## zinc-blende gallium(III) nitride
RPBE results
remark: without LO-TO splitting
top optical phonon: 503 cm⁻¹
measured: highest zone-centre phonon = 552 cm⁻¹

## 1T-ZrSe2 [P-3m1]
rev-vdW-DF2 results
remark: without LO-TO splitting
top optical phonon: 243 cm⁻¹

## potassium lead chloride [#14]
DFT-HSE06 results
remark: it relaxed far from the starting structure; without LO-TO splitting
top optical phonon: 214 cm⁻¹

## w-indium(III) nitride
optB88-vdW results
remark: without LO-TO splitting
top optical phonon: 545 cm⁻¹
measured: InN (F-43m): highest zone-centre phonon = 457 cm⁻¹ (film, Raman scattering)

## spinel zinc gallate
optB88-vdW results
remark: without LO-TO splitting
top optical phonon: 671 cm⁻¹
measured: highest zone-centre phonon = 706 cm⁻¹ (powder, Raman)

## Ca(OH)2 [P-3m1]
rVV10 results
remark: without LO-TO splitting
top optical phonon: 3613 cm⁻¹
measured: highest zone-centre phonon = 3645 cm⁻¹ (brucite type, powder, infrared spectroscopy)

## K3YF6 [P21/c]
HSEsol results
remark: without LO-TO splitting
top optical phonon: 472 cm⁻¹

## sodium iodide [#225]
PET-OMat, harmonic, on a structure that the potential relaxed and DFT didn't results
remark: without LO-TO splitting
top optical phonon: 101 cm⁻¹
measured: NaI (Fm-3m): highest zone-centre phonon = 115 cm⁻¹ (film, far-infrared transmission)

## rock-salt CaO [Fm-3m]
LAK results
remark: without LO-TO splitting
top optical phonon: 284 cm⁻¹
measured: highest zone-centre phonon = 311 cm⁻¹

## rock-salt indium monotelluride
DFT-r2SCAN results
remark: without LO-TO splitting
top optical phonon: 82 cm⁻¹

## alpha-chromium(III) oxide
SCAN results
remark: without LO-TO splitting
top optical phonon: 690 cm⁻¹

## chalcopyrite copper gallium disulfide [#122]
optB86b-vdW results
remark: without LO-TO splitting
top optical phonon: 348 cm⁻¹
measured: highest zone-centre phonon = 372 cm⁻¹ (chalcopyrite, Raman spectroscopy)

## scheelite-type strontium molybdate [#88]
r²SCAN0 results
remark: without LO-TO splitting
top optical phonon: 952 cm⁻¹
measured: highest zone-centre phonon = 888 cm⁻¹ (spontaneous Raman)

## zirconium trisulfide [#11]
DFT-PBE results
remark: without LO-TO splitting
top optical phonon: 519 cm⁻¹
measured: highest zone-centre phonon = 527 cm⁻¹ (298 K, Ag mode, Raman)

## cubic BZO [#221]
RPBE results
remark: without LO-TO splitting
top optical phonon: 447 cm⁻¹
measured: highest zone-centre phonon = 516 cm⁻¹ (cubic perovskite, single crystal, infrared reflectivity with Kramers-Kronig analysis)

## chalcopyrite copper iron sulfide
LAK results
remark: without LO-TO splitting
top optical phonon: 352 cm⁻¹

## rock-salt sodium bromide
DFT (LDA) results
remark: without LO-TO splitting
top optical phonon: 153 cm⁻¹
measured: NaBr (Fm-3m): highest zone-centre phonon = 135 cm⁻¹ (film, far-infrared transmission)

## geikielite (magnesium metatitanate) [#148]
DFT-PBE results
remark: without LO-TO splitting
top optical phonon: 689 cm⁻¹
measured: highest zone-centre phonon = 714 cm⁻¹ (powder, 293 K, Raman spectroscopy)

## LiF [Fm-3m]
PET-MAD, harmonic, on a structure that the potential relaxed and DFT didn't results
remark: without LO-TO splitting
top optical phonon: 306 cm⁻¹
measured: highest zone-centre phonon = 305.2 cm⁻¹

## CsCl-type cesium bromide
vdW-DF-cx results
remark: without LO-TO splitting
top optical phonon: 74 cm⁻¹
measured: highest zone-centre phonon = 76.39 cm⁻¹ (measured phonon dispersion)

## tetragonal potassium hydrogen difluoride
AM05 results
remark: without LO-TO splitting
top optical phonon: 1606 cm⁻¹
measured: highest zone-centre phonon = 1450 cm⁻¹ (infrared absorption between 90 and 293 K)

## chalcostibite copper antimony disulfide [#62]
HSEsol results
remark: without LO-TO splitting
top optical phonon: 359 cm⁻¹
measured: CuSbS2 (chalcostibite, Pnma): highest zone-centre phonon = 335 cm⁻¹ (film, Raman)

## 1T-platinum(IV) sulfide [#164]
revPBE results
remark: it relaxed far from the starting structure; without LO-TO splitting
top optical phonon: 320 cm⁻¹
measured: PtS2 (P-3m1): highest zone-centre phonon = 343 cm⁻¹ (film, Raman)

## cubic zinc sulphide
PET-OMat, harmonic, on a structure that the potential relaxed and DFT didn't results
remark: without LO-TO splitting
top optical phonon: 260 cm⁻¹
measured: highest zone-centre phonon = 277.5 cm⁻¹ (16 K, Raman scattering)

## zero-dimensional perovskite tetracesium lead hexabromide [#167]
RPBE results
remark: without LO-TO splitting
top optical phonon: 108 cm⁻¹
measured: Cs4PbBr6 (R-3c): highest zone-centre phonon = 126 cm⁻¹ (film, Raman spectroscopy)

## pyrochlore neodymium zirconate
MS2 results
remark: without LO-TO splitting
top optical phonon: 750 cm⁻¹

## AgGaTe2 [I-42d]
B3LYP results
remark: without LO-TO splitting
top optical phonon: 191 cm⁻¹

## monazite-type lanthanum vanadate
vdW-DF3-opt2 results
remark: without LO-TO splitting
top optical phonon: 878 cm⁻¹
measured: highest zone-centre phonon = 882 cm⁻¹ (single crystal, polarized Raman)

## rock-salt europium(II) sulfide
B3LYP results
remark: without LO-TO splitting
top optical phonon: 158 cm⁻¹
measured: zone-centre TO phonon = 178.4 cm⁻¹ (cubic, IR measurement)

## Nb₂CAs MAX phase
PET-MAD, harmonic, on a structure that the potential relaxed and DFT didn't results
remark: without LO-TO splitting
top optical phonon: 535 cm⁻¹

## MAX-phase V₂GeC
revPBE+D3 results
remark: without LO-TO splitting
top optical phonon: 709 cm⁻¹

## cubic europium difluoride
PET-OMat, harmonic, on a structure that the potential relaxed and DFT didn't results
remark: without LO-TO splitting
top optical phonon: 263 cm⁻¹